First-principles data

DFT-LDA run on TcAs in Pnma, compare: mixture finished: computed band gap in LDA = 0.00 eV
DFT-LDA run on trigonal CaY5As4 in P-3m1, trigonal, compare: mixture finished: computed band gap in LDA = 0.00 eV
DFT-LDA run on triclinic Li4MoO5 in P-1, triclinic, compare: structure finished: computed band gap in LDA = 2.81 eV
DFT-LDA run on YPd2Sb in Fm-3m, compare: elements finished: computed band gap in LDA = 0.00 eV
DFT-LDA run on orthorhombic TaNBr in Pmmn, orthorhombic, compare: mixture finished: computed band gap in LDA = 0.00 eV
DFT-LDA run on trigonal Pd3ZnIn2 in P-3m1, trigonal, compare: mixture finished: computed band gap in LDA = 0.00 eV
DFT-LDA run on rocksalt scandium monosulfide, compare: structure finished: computed band gap in LDA = 0.00 eV [experimental value: band gap 0 eV (metallic, no gap)]
DFT-LDA run on NiSi4 in P-3m1, compare: mixture finished: computed band gap in LDA = 0.00 eV
DFT-LDA run on cubic CoNiBe2 in Fm-3m, cubic, compare: elements finished: computed band gap in LDA = 0.00 eV